Calculated properties

At the LDA level, MoOI4 (I4/m) shows a volume of 27.3 Å³/atom.

According to r2SCAN, PdLa3 (Pnma) has a volume of 32.3 Å³/atom.

At the PBEsol level, Al2GaAs3 (P63mc) shows a volume of 22.8 Å³/atom.

At the PBEsol level, Ag2NbHfGe4 (Imma) shows a volume of 16.8 Å³/atom.

According to HSE06, W2ZnCaO8 (I-4) has a volume of 12.1 Å³/atom.

At the r2SCAN+rVV10 level, Cu2ScMg (P63/mmc) shows a volume of 16.4 Å³/atom.

According to PET-OMat-S (machine-learned potential), InNiLa (P-62m) has a volume of 22.7 Å³/atom.

According to r2SCAN, TiCu2SeTe2 (Cmc21) has a volume of 21.6 Å³/atom.

At the MACE-MPA-0 (machine-learned potential) level, Ga2Co2Y (P4/nmm) shows a volume of 16.1 Å³/atom.

According to r2SCAN, Al4CuPtSr2 (Pm) has a volume of 22.0 Å³/atom.

According to PBEsol, Pt8Cr2V (Immm) has a volume of 14.9 Å³/atom.

According to PBEsol, Sc2Ag3 (I4/mmm) has a volume of 18.6 Å³/atom.

Experimentally, SnTe (Fm-3m) has a volume of 31.11 Å³/atom (diffraction). At the rev-vdW-DF2 level, SnTe (Pnma) shows a volume of 32.1 Å³/atom.

At the MACE-MPA-0 (machine-learned potential) level, HgCd3O4 (Pmn21) shows a volume of 17.5 Å³/atom.

According to PBEsol, Pd3RuSc4 (P4/mmm) has a volume of 17.0 Å³/atom.

According to PBEsol, Cr4La2Si3GeC2 (I4mm) has a volume of 14.3 Å³/atom.